First-principles data

formula, space group, system, functional, electron band mass [m₀], experiment
Zn₅SSe₂Te₂, #44, -, DFT (PBEsol), 0.10, -
beta-BiI, #12, (001) plane strained biaxially by +4.5%, r2SCAN+rVV10, 0.17, "BiI (C2/m): electron mass 0.15 m_e (2.6e+18 carriers per cm³, in the basal plane, Shubnikov-de Haas cyclotron mass)"
GeSi2N4, Cc, -, DFT-LDA, 0.63, -
Cd₂Zn₃S₄Se, #160, -, DFT (PBE), 0.15, -